Formula; Space group; Functional; G-modulus [GPa]; Elastic modulus [GPa]; experimental value
Co5Ga2C; Cmmm; DFT-r2SCAN; 65; 175; -
Re5B6; P63/mmc; DFT-r2SCAN; 263; 635; -
CsReSiN4; P-3m1; r2SCAN+rVV10; 32; 81; -
Ta2CSb2; P-3m1; DFT-r2SCAN; 31; 78; -
ScAlSiTe; P-3m1; r2SCAN+rVV10; 22; 56; -
Ga(OH)2Cl; Cc; DFT-r2SCAN; 20; 53; -
Cu2B2O5; P-1; r2SCAN+U+rVV10; 46; 122; -
CsSbSe2; C2/c; DFT-r2SCAN; 4; 10; -
CsTa14Si14N35; P-6; DFT-r2SCAN; 47; 119; -
LiMg2Hg2AlS6; P1; r2SCAN+rVV10; 17; 47; -
CsInS2; C2; r2SCAN+rVV10; 12; 32; -
TiNiB3; Cmcm; DFT-r2SCAN; 186; 450; -
Mn5Co2N; Cmmm; DFT-r2SCAN; 91; 220; -
AlB2-type MgB2; P6/mmm; r2SCAN+rVV10; 129; 303; shear modulus 115.6 GPa (polycrystal, 295 K, resonant ultrasound spectroscopy), Young's modulus 385 GPa (single crystal, 60 mN load, inclusion grains in sintered sample, nanoindentation)
Ti2Ta3Hg2C4; P-3m1; DFT-r2SCAN; 96; 245; -
InGa3N4; Cm; r2SCAN+rVV10; 91; 234; -